NaSrIn3P4 (P-43m), +3% biaxial strain in the (001) plane, other dimensions held by DFT-HSE06 => calculated bandgap 0.64 eV
WMoO6 (P4mm), +1.2% biaxial strain in the (001) plane by PBE0@PBE => calculated bandgap 2.39 eV
In4PBiSb2 (Pmm2) by DFT-PBEsol => calculated bandgap 0.00 eV
AgPdGa6 (P4/mmm) by DFT-r2SCAN => calculated bandgap 0.00 eV
trigonal Mg<sub>3</sub>GeZn<sub>2</sub>O<sub>6</sub> (#156) by HSE03 => calculated bandgap 1.43 eV
rhombohedral AlInO<sub>3</sub> (#167) by DFT-PBEsol => calculated bandgap 1.91 eV
trigonal ScGaBN<sub>3</sub> (#156) by DFT-PBE => calculated bandgap 2.39 eV
trigonal Ge<sub>2</sub>As<sub>2</sub>Te<sub>5</sub> (#164), +4.5% biaxial strain parallel to (0001) by HSE06@PBE (remark: doubtful: the step to a band edge, which was taken from another method's bands, may not hold here) => calculated bandgap 0.38 eV
γ′-Fe<sub>4</sub>C (#221), +1% biaxial strain parallel to (001) by DFT-PBE => calculated bandgap 0.00 eV
MnCd2S3 (I-4m2), on the lattice of MnHg2S3 by DFT-HSE06 => calculated bandgap 2.53 eV
NaCl-type LiI, at 3 gigapascals by GW (G0W0@PBE) => calculated bandgap 5.94 eV; vs lab value: LiI (NaCl structure, Fm-3m) at ambient pressure: band gap = 6.1 eV
orthorhombic Sn<sub>2</sub>PbBaO<sub>6</sub> (#38), -1.5% biaxial strain parallel to (100) by GLLB-SC => calculated bandgap 3.27 eV
YInGa2O6 (R3) by DFT-HSE06 => calculated bandgap 4.19 eV
ReMoSe<sub>4</sub>, atomically thin sheet, constrained to the MoReS<sub>4</sub> lattice by DFT (LDA) => calculated bandgap 0.00 eV
tetragonal HfZrO<sub>4</sub> (#119) by PBE0 => calculated bandgap 6.50 eV
rhombohedral Ga<sub>2</sub>TeSe (#160), at 8 gigapascals by HSEsol => calculated bandgap 0.40 eV; vs lab value: GaTe0.5Se0.5 (alloy, monoclinic, C2/m): band gap = 1.8 eV (nanostructure, photoluminescence)
hexagonal ReVMo<sub>2</sub>S<sub>8</sub> (#187) by DFT-HSE06 => calculated bandgap 0.00 eV
In2Ga6Te3Se5 (P3m1), at 2 GPa by HSE06@PBE => calculated bandgap 1.04 eV
gamma-GaSe (#160), +3% biaxial strain parallel to (0001) by GW (G0W0@PBE) => calculated bandgap 0.83 eV; vs lab value: unstrained GaSe (R3m): band gap = 2.0 eV
rock-salt AgCl, -2% biaxial strain parallel to (111) by DFT-PBE => calculated bandgap 0.87 eV; vs lab value: unstrained AgCl (Fm-3m): band gap = 3.2 eV (298 K)
tetragonal Hf<sub>2</sub>InCsO<sub>6</sub> (#123) by DFT-r2SCAN => calculated bandgap 0.51 eV
orthorhombic ZrSe<sub>2</sub> (#29) by DFT-HSE06 => calculated bandgap 1.32 eV; vs lab value: ZrSe2 (P-3m1): band gap = 1.12 eV (single crystal, optical absorption)
cubic TiZrBa<sub>2</sub>O<sub>6</sub> (#225), at 15 gigapascals by DFT-HSE06 => calculated bandgap 3.95 eV; vs lab value: TiZrBa2O6 (alloy, Pm-3m) at ambient pressure: band gap = 3.3 eV (diffuse reflectance)
stishovite (SiO2) (P42/mnm) by r²SCAN0 => calculated bandgap 8.89 eV; vs lab value: optical gap = 8.75 eV (single crystal, 290 K, optical absorption threshold)
tetragonal AlScLa<sub>2</sub>O<sub>6</sub> (#87), +1% biaxial strain parallel to (001) by DFT-PBEsol => calculated bandgap 3.56 eV
cubic GaIn<sub>3</sub>P<sub>4</sub> (#215) by DFT-PBEsol => calculated bandgap 0.77 eV; vs lab value: In0.75Ga0.25P (P63mc): band gap = 1.6 eV (nanostructure, 10 K, photoluminescence assigned to band-to-band emission)
MgSnO3 (Pm-3m) by DFT-PBEsol (remark: doubtful) => calculated bandgap 0.94 eV; vs lab value: MgSnO3 (phase not stated): optical gap = 3.38 eV (film, direct allowed, spray-deposited from 1:1 Mg:Sn solution, annealed at 500 C, Tauc plot)
hexagonal TiCa<sub>3</sub>CAs<sub>2</sub> (#187) by PW91 => calculated bandgap 0.00 eV
monoclinic Ge<sub>4</sub>SSe<sub>2</sub>Te (#6), Pm-type order, 67% pairs of dissimilar atoms by DFT (LDA) => calculated bandgap 0.55 eV
rhombohedral SnPbSe<sub>3</sub> (#160) by LDA (VWN) => calculated bandgap 0.00 eV
ilmenite-type TiZnO<sub>3</sub> (#148) by DFT (LDA) => calculated bandgap 3.06 eV; vs lab value: band gap = 3.1 eV
trigonal W<sub>4</sub>S<sub>3</sub>Se<sub>5</sub> (#156), -2% biaxial strain parallel to (0001) by r²SCAN+D3(BJ) => calculated bandgap 1.06 eV